First-principles data

Within r2SCAN+D3(BJ), C10H8I2N2Pt in C2/c, No. 15 (at p = 1 GPa) (remark: doubtful) is found to have a hole effective mass mh* harmonically averaged over directions of 2.473 m_0.
Within GGA-PBEsol, TiCrIrZn in F-43m, No. 216 (parallel magnetic moments) is found to have a DOS within ~0.4 eV of EF of 0.424 states/eV per atom, an electron spin polarization in an energy window around EF of -59.11 % and a maximum local spin moment of 2.783 μ_B.
IrCoIn2 in P4/mmm, No. 123 was studied in MACE-MPA-0 (machine-learned potential), where its compression modulus equals 146 GPa.
Within MS-B86bl, MoNi7 in P-6m2, No. 187 is found to have a computed band-gap energy of 0.00 eV.
Within PET-OMAD-S (machine-learned potential), Ti3NiS6 in R-3, No. 148 (+3% strain applied along the [1-100] axis) is found to have an E_strain of 5.360 meV/atom and a uniaxial stress (+ tensile, − compressive) of 3.607 GPa.
Pd4Cu3Ga in Cmmm, No. 65 (Cmmm chemical order, 33% hetero-pairs) was studied in DFT-LDA (remark: doubtful: it includes the strain energy of another functional's geometry), where its energy per atom referenced to the I4/mmm atomic arrangement equals 14.50 meV/atom.
Within r2SCAN+D3(BJ), InSe (indium monoselenide) in C2/m, No. 12 (+2% strain applied along the [100] axis) (remark: doubtful: it relaxed to a cell whose proportions differ from the given one's by over 8%) is found to have a V/N of 26.6 A^3/atom.
TiMo2Al2 in P4/mbm, No. 127 ((110) biaxial strain, ε = -1.2%) was studied in r²SCAN, where its perpendicular strain ε⊥ along the (110) normal equals 0.723 %.
Ti2Au4Cd3 in P-3m1, No. 164 was studied in PET-MAD-S 1.6 (machine-learned potential), where its G_VRH equals 22.59 GPa, its Young's modulus (Voigt–Reuss–Hill average) equals 63.36 GPa, its elastic modulus C11 equals 171.8 GPa, its elastic modulus C12 equals 93.40 GPa, its elastic modulus C13 equals 76.11 GPa and its elastic modulus C33 equals 144.6 GPa.
Mn2Ga5 in P4/mbm, No. 127 ((001) biaxial strain, ε = -4.5%) was studied in GGA-PBEsol, where its net magnetic moment μ equals 0.54 μB/atom. In the lab, unstrained Mn2Ga5 (P4/mbm) shows a saturation moment per atom of 0.3871 μB (magnetisation measurement).
Within SevenNet-0 (machine-learned potential), GeMg3O4 in R-3m is found to have an elastic modulus C11 of 271.4 GPa, an elastic modulus C12 of 117.2 GPa, an elastic modulus C13 of 110.6 GPa, an elastic modulus C33 of 359.8 GPa and an elastic modulus C44 of 1.66 GPa.
Within r²SCAN, Pd5Co2Sn in I4/mmm, No. 139 is found to have a net magnetic moment μ of 0.60 μB/atom.
Zn2SeTe in Cm (on the lattice of Mn2SeTe) was studied in r²SCAN, where its hole effective mass mh* harmonically averaged over directions equals 0.274 m_0.
Within PET-OMat-S (machine-learned potential), CuMoSe4 in P-1, No. 2 is found to have an E_f of -0.19 eV atom⁻¹.
C2H5NO2 in P1, No. 1 (at p = 4 GPa) was studied in HSE06+D3, where its V/N equals 6.8 A^3/atom. In experiments on C2H5NO2 (P1) at ambient pressure, the volume is 7.79 Å³/atom (290 K, diffraction).
Within r2SCAN+D3(BJ), Ti2WS2Se4 in P3m1 (remark: doubtful) is found to have a unit-cell edge length c of 19.50 Å.
LaFeC2 in Cc, No. 9 was studied in r²SCAN, where its ⟨dNN⟩ (La site, 14-fold coordination) equals 2.930 Å.
Ti6Fe2Co3Ir in I4mm, No. 107 was studied in GGA-PBEsol, where its DOS within ~0.4 eV of EF equals 0.896 states/eV per atom, its electron spin polarization in an energy window around EF equals 22.43 % and its maximum local spin moment equals 1.022 μ_B.
Within HSE06+D3, C14H6Mn2O6 in P-1, No. 2 (at p = 1.5 GPa) is found to have a computed smallest valence-to-conduction band gap at the same k-point of 3.941 eV.
Within r²SCAN, Sr4MgZn3Ge4 in C2/c, No. 15 is found to have a DOS within ~0.4 eV of EF of 0.192 states/eV per atom and an energy per atom referenced to the Imm2 atomic arrangement of -1.342 meV/atom.
Within HSE06+D3(BJ), Hf2PtS6 in R-3, No. 148 is found to have a computed band-gap energy of 2.10 eV.
Within HSE06+D3(BJ), HfV2SnS8 in P2/m, No. 10 (spin-unpolarized) is found to have a V/N of 18.7 A^3/atom.
Within HSE12, Ga4NP2As in Cm, No. 8 (+1.5% strain applied along the [001] axis) is found to have a computed band-gap energy of 0.60 eV.
ZrTa2CrC4 in R3m was studied in GGA-PBEsol, where its net magnetic moment μ equals 0.20 μB/atom.
Within r²SCAN, Ti4Si3O in Cmmm, No. 65 is found to have a calculated density of 4.096 g cm⁻³, an average nearest-neighbor distance of 2.346 Å, a cell length a of 7.233 Å, a unit-cell parameter b of 10.03 Å, a unit-cell edge length c of 3.262 Å and a ⟨dNN⟩ (Si site, 6-fold coordination) of 2.530 Å.
Within DSH, MoTe2 (molybdenum ditelluride) in P-6m2, No. 187 (at p = 2 GPa) is found to have an energy at which optical absorption first reaches 10 per micrometre of 1.674 eV, a reflectance R at λ = 589 nm of 46.79 %, an absorption index k at 589 nm of 1.524, a refractive index at 193 nm of 1.204 and an absorption index k at 193 nm of 2.019. In experiments on MoTe2 (2H, P63/mmc) at ambient pressure, the refractive index is 4.84 (at 1550 nm, in the basal plane, spectroscopic ellipsometry).
Within r2SCAN+SOC, Ga7P2As4Sb in R3m, No. 160 is found to have a V/N of 22.8 A^3/atom.
Si2H7NS in Cc, No. 9 ((001) biaxial strain, ε = +1.5%) was studied in r2SCAN+rVV10, where its d_max from N to its first coordination shell equals 1.047 Å and its perpendicular strain ε⊥ along the (001) normal equals -0.405 %.
Cd6S2SeTe3 in C2/m, No. 12 was studied in PET-OMat-S (machine-learned potential), where its E_f equals -0.36 eV atom⁻¹.
Within PBEsol+DMFT, MnCo2Sn in I4/mmm, No. 139 (remark: not the ground state) is found to have a computed band-gap energy of 0.00 eV.
Ba4PtTeI2 in P2/m, No. 10 was studied in r²SCAN, where its E_f equals -1.64 eV atom⁻¹.
Ti5Co4Ag in P4/mmm (+1% uniaxial strain along [110]) was studied in EAM (force field) (remark: doubtful: it relaxed to a cell whose proportions differ from the given one's by over 8%), where its V/N equals 14.9 A^3/atom.